{"compound": "tetragonal lead titanium tin oxide (PbTi2SnO6)", "space_group": "P4/mmm, tetragonal", "system": "under 6 GPa", "method": "PBE", "remark": "doubtful", "electron effective mass [electron masses]": 0.67}
{"compound": "InGaS2", "space_group": "P-6m2", "method": "HSE03", "calculated band gap [eV]": 1.73}
{"compound": "Ta7CrN8", "space_group": "P-3m1", "method": "PBEsol", "volume [Å³ per atom]": 10.3}
{"compound": "hexagonal zinc telluride (ZnTe)", "space_group": "P6_422, hexagonal", "system": "+1.5% isotropic strain within the (0001) plane", "method": "r2SCAN", "remark": "without LO-TO splitting", "highest zone-center phonon [cm⁻¹]": 186, "experimental value": "unstrained ZnTe (zinc blende, F-43m): highest zone-centre phonon = 177 cm⁻¹ (single crystal, 300 K, off-resonance Raman)"}
{"compound": "AlN", "space_group": "Fm-3m", "system": "on the lattice of TiN", "method": "LDA", "calculated band gap [eV]": 3.51, "experimental value": "AlN (phase not stated): band gap = 6.0 eV (gate dielectric)"}
{"compound": "trigonal W-Mo compound WMo2", "space_group": "P-3m1, trigonal", "method": "AM05", "remark": "without LO-TO splitting", "highest zone-center phonon [cm⁻¹]": 246}
{"compound": "NbTeF2", "space_group": "P4/mmm", "system": "+3.6% biaxial strain in the (001) plane", "method": "PBEsol", "lattice constant a [Å]": 4.189, "lattice constant c [Å]": 5.348, "density [g/cm³]": 4.574, "mean distance to the nearest neighbour [Å]": 2.239, "shortest distance from Nb to its first shell of neighbours [Å]": 2.095, "longest distance from Nb to its first shell of neighbours [Å]": 2.095}
{"compound": "monoclinic B4N3P", "space_group": "Cm, monoclinic", "system": "-1.5% isotropic strain within the (001) plane", "method": "optB88-vdW", "electron effective mass [electron masses]": 0.45}
{"compound": "Ga3NSb2", "space_group": "P3m1", "method": "PBEsol", "density of states within about 0.2 eV of the Fermi level [states/eV per atom]": 0.247}
{"compound": "trigonal zirconium tin sulfide (ZrSnS4)", "space_group": "P3m1, trigonal", "method": "MACE-MPA-0+D3(BJ) (machine-learned potential)", "volume [Å³ per atom]": 22.1}
{"compound": "monoclinic CoNi7Ge4Si4", "space_group": "Pm, monoclinic", "system": "-1% isotropic strain within the (010) plane", "method": "r2SCAN", "volume [Å³ per atom]": 12.4}
{"compound": "MgHgCl4", "system": "sheet", "method": "HSE06", "ionization energy [eV]": 8.45}
{"compound": "trigonal Co-Pd-Ni compound Co3PdNi2", "space_group": "P3m1, trigonal", "method": "EAM (force field)", "volume [Å³ per atom]": 11.8}
{"compound": "wurtzite GaN", "space_group": "P6_3mc, hexagonal", "method": "LDA", "volume [Å³ per atom]": 11.5, "experimental value": "volume = 11.52 Å³/atom (diffraction)"}
{"compound": "tetragonal yttrium tantalum oxide (YTaO4)", "space_group": "P-4m2, tetragonal", "method": "PBE", "lattice constant a [Å]": 3.592, "lattice constant c [Å]": 5.433, "density [g/cm³]": 7.910, "mean distance to the nearest neighbour [Å]": 2.105, "shortest distance from Ta to another atom [Å]": 2.028, "experimental value": "YTaO4 (phase not stated): density = 7.5 g/cm³ (Nb-activated phosphor)"}
{"compound": "cubic barium silicide (Ba2Si)", "space_group": "Fm-3m, cubic", "system": "-0.75% isotropic strain within the (001) plane", "method": "HSE06", "calculated band gap [eV]": 0.26}
{"compound": "FeSi-type CoSi", "system": "shear strain of +4.5% between the [001] and [110] directions", "method": "GFN1-xTB (tight binding)", "remark": "without LO-TO splitting", "highest zone-center phonon [cm⁻¹]": 422, "experimental value": "unstrained CoSi (B20 cubic, P213): highest zone-centre phonon = 423.4 cm⁻¹ (single crystal, 40 K, inelastic neutron scattering)"}
{"compound": "TiPt3Si4", "space_group": "Pm", "system": "-1.5% biaxial strain in the (001) plane", "method": "PBEsol", "energy relative to the unstrained cell [meV/atom]": 5.462, "mean in-plane stress, positive in tension [GPa]": -3.911}
{"compound": "CaF2-type CoSi2", "system": "under 4 GPa", "method": "rSCAN", "density of states within about 0.2 eV of the Fermi level [states/eV per atom]": 0.317, "mean Fermi velocity [10⁵ m/s]": 7.917}
{"compound": "hexagonal ordered W0.5Mo0.5Te2", "space_group": "P-6m2, hexagonal", "system": "ε_biax = +1.6% in the (0001) plane, all other strains zero", "method": "rev-vdW-DF2", "remark": "doubtful", "energy relative to the unstrained cell [meV/atom]": 5.782}
{"compound": "orthorhombic PbAs2S4", "space_group": "Pnma, orthorhombic", "system": "under 3 GPa", "method": "PBE", "electron effective mass [electron masses]": 0.26}
{"compound": "trigonal WNbSe2Te2", "space_group": "P3m1, trigonal", "method": "rev-vdW-DF2", "density [g/cm³]": 8.049, "mean distance to the nearest neighbour [Å]": 2.644, "lattice constant a [Å]": 3.485, "lattice constant c [Å]": 13.54, "mean distance from the Nb site to its 6 nearest neighbours [Å]": 2.694}
{"compound": "tetragonal ordered In0.5Ga0.375Al0.125N", "space_group": "P-4, tetragonal", "system": "+3% isotropic strain within the (001) plane", "method": "MACE-MPA-0 (machine-learned potential)", "volume [Å³ per atom]": 13.8}
{"compound": "Ag3Cu3Sn2", "space_group": "Pm", "system": "+0.75% biaxial strain in the (001) plane", "method": "vdW-DF-C09", "density of states within about 0.2 eV of the Fermi level [states/eV per atom]": 0.238}